DFT results

Calculations on cubic perovskite caesium calcium chloride with r2SCAN yield an a of 5.416 Å. Experiment gives CsCaCl3 (Pm-3m) a = 5.399 Å (cubic perovskite, 260 K, neutron powder diffraction).

With LDA, we obtain for DGG (space group Ia-3d, no. 230) a volume per atom of 11.1 Å^3/atom. When it is measured, the volume is 11.65 Å³/atom (300 K, diffraction).